At the RPBE level, rhombohedral TiWC₂ (112̄0) (space group R3̄m, No. 166) (d_slab = 9.1 Å) shows a work function of 4.05 eV.
At the PBE+D3(BJ) level, monoclinic Al₃PAs₂ (space group Cc, No. 9) shows a computed widest gap near the Fermi level of 1.577 eV and a computed gap between filled and empty levels of 1.577 eV.
According to PBE+D3(BJ), an atomically thin sheet of rhombohedral ordered GaSe₀.₅S₀.₅ (space group R3m, No. 160) (3L) has a mean distance to the nearest neighbour of 2.419 Å, a height between the outermost atoms of 20.41 Å and a mean spacing of the layers of 7.834 Å.
At the PBE level, a nitrogen dopant on an oxygen site (next to 1 Zr) in tetragonal ordered PbZr₀.₅Ti₀.₅O₃ (space group P4mm, No. 99) (1 out of 24) shows a lattice constant a of 3.964 Å, a lattice constant c of 9.204 Å, a mean distance from the doped site to its nearest neighbour of 2.053 Å and a change in volume per atom of 0.330 %.
According to r²SCAN+rVV10, a substitutional phosphorus dopant in trigonal Se (space group P3₁21, No. 152) (1 out of 27) (remark: doubtful: it includes the strain energy of another functional's geometry) has a substitution energy of 0.78 eV.
According to r2SCAN, trigonal In₃NPAs (space group P3m1, No. 156) has a lattice constant a of 4.004 Å, a lattice constant c of 9.941 Å, a density of 5.586 g/cm³, a mean distance to the nearest neighbour of 2.385 Å and a shortest distance between two atoms of 2.173 Å.
At the r2SCAN level, a tellurium dopant on a sulfur site (site 2 of 3) in hexagonal Ti₆SeS₅ (space group P6̄m2, No. 187) (20% Te-doped) (remark: doubtful: the average over energy may be far from the value at the Fermi level itself, and can even change the other way) shows a density of states within about 0.4 eV of the Fermi level of 0.593 states/eV per atom.
At the PBE+D3(BJ) level, a sheet of HfPtSSe3 (space group Cm) (1 layer) (remark: doubtful) shows an electron affinity of 4.79 eV.
According to PBE+D3(BJ), an atomically thin sheet of tolbachite (CuCl₂) (2L) has a largest spin moment on one atom of 0.517 μB.
At the PBEsol level, Pd4GeSi3 (space group Pm) shows a volume of 14.9 Å³ per atom.
According to PBEsol, a neutral Al vacancy in LiAl (space group I41/amd) (under -0.75% of biaxial strain in the (001) plane, 32-atom cell, Al-rich) has a formation energy of 0.83 eV.
At the r2SCAN level, trigonal Ga₃As₂Sb (space group P3m1, No. 156) shows a lattice constant a of 4.120 Å and a lattice constant c of 20.21 Å.
According to HSEsol, rhombohedral ordered In₀.₈Al₀.₂As₀.₄Sb₀.₆ (112̄0) (space group R3m, No. 160) (d_slab = 6.8 Å) has an ionization energy of 5.16 eV.
At the PBE+D3(BJ) level, tetragonal ordered Sr₀.₅Ca₀.₅F₂ (1 0 1) (space group P4/mmm, No. 123) (d_slab = 6.5 Å) (remark: doubtful: it includes the strain energy of another functional's geometry) shows a surface energy of 0.49 J/m².
According to PBE, orthorhombic Al₂Ni₂Co (0 1 0) (space group Imm2, No. 44) (d_slab = 3.5 Å) has a density of states within about 0.2 eV of the Fermi level of 1.159 states/eV per atom.
According to PBE, β-Si₃N₄ (0001) (d_slab = 4.4 Å) has an ionization energy of 5.84 eV.
At the r2SCAN level, a neutral Ag vacancy (site 2 of 2) in Ag2AlGaTe4 (space group I-4) (32-atom cell, from the pure elements) shows a formation energy of 0.84 eV.
According to PBE0@PBE, a (0001) film of Ge3N4 (about 8 Å thick) has a computed band gap of 2.58 eV.
According to PBE+D3(BJ), an atomically thin sheet of trigonal BiI₃ (space group P3̄1m, No. 162) (2L) has an ionization energy of 6.37 eV. Experiment gives BiI3 (R-3) an ionisation energy of 6.3 eV (film, ultraviolet photoelectron spectroscopy).
At the r2SCAN level, neutral interstitial lanthanum in trigonal In₉MgLa₂ (space group P3̄m1, No. 164) (36-atom host supercell, chemical potentials taken from the elemental phases) shows a formation energy of -1.91 eV.
At the PBEsol level, Au3AsS3 (space group R3c) shows a density of 8.771 g/cm³, a mean distance to the nearest neighbour of 2.308 Å, a lattice constant a of 10.55 Å, a lattice constant c of 8.976 Å and a mean distance from As to its 3 nearest neighbours of 2.347 Å.
According to rSCAN, neutral interstitial phosphorus in tetragonal BaLi₄P₂ (space group I4₁/amd, No. 141) (28-atom host supercell, chemical potentials taken from the elemental phases) (remark: doubtful: it includes the strain energy of another functional's geometry) has a formation energy of 0.91 eV.
According to PBE, hcp Ti (112̄0) (d_slab = 8.8 Å) has a mean distance to the nearest neighbour of 2.762 Å, a distance between the film's outermost nuclei of 7.115 Å and a shortest distance between two atoms of 2.733 Å.
At the PBEsol level, an antimony dopant on a tin site in trigonal SnGe₉Si₂ (space group P3m1, No. 156) (1 out of 4) shows a substitution energy of 0.37 eV.
According to PBEsol, the (100) surface of Sr2HfTiO6 (space group I4/m) (5.6 Å film) has a surface energy of 1.06 J/m².
At the r2SCAN level, orthorhombic VNb₂Si₆ (0 0 1) (space group C222, No. 21) (d_slab = 13.0 Å) shows a density of states within about 0.2 eV of the Fermi level of 0.649 states/eV per atom.
According to PBE+D3(BJ), a neutral gallium-site vacancy (site 3 of 4) in trigonal ordered GaTe₀.₂₅Se₀.₅S₀.₂₅ (space group P3m1, No. 156) (32-atom host supercell, chemical potentials taken from the elemental phases) has a formation energy of 1.24 eV.
According to MACE-MPA-0 (machine-learned potential), tetragonal Al₂CuCo (space group P4/mmm, No. 123) has a volume of 12.3 Å³ per atom.
At the PBE+D3(BJ) level, an atomically thin sheet of trigonal GaTlSSe (space group P3m1, No. 156) (3L) shows a cleavage energy of 0.35 J/m².
According to PBEsol, a neutral zirconium-on-titanium antisite in orthorhombic ordered Zr₀.₅Ti₀.₅Si₂ (space group Amm2, No. 38) (30-atom host supercell, chemical potentials taken from the elemental phases) (remark: doubtful: it includes the strain energy of another functional's geometry) has a formation energy of -0.28 eV.
At the PBEsol level, B2 CoFe (space group Pm-3m) shows a volume of 11.0 Å³ per atom. Experimentally, CoFe (Pm-3m) has a volume of 11.66 Å³/atom (diffraction).
At the MACE-MPA-0 (machine-learned potential) level, a neutral S interstitial in TiMoS4 (space group P-6m2) (24-atom cell, from the pure elements) (remark: doubtful: it includes the strain energy of another functional's geometry) shows a formation energy of 2.05 eV.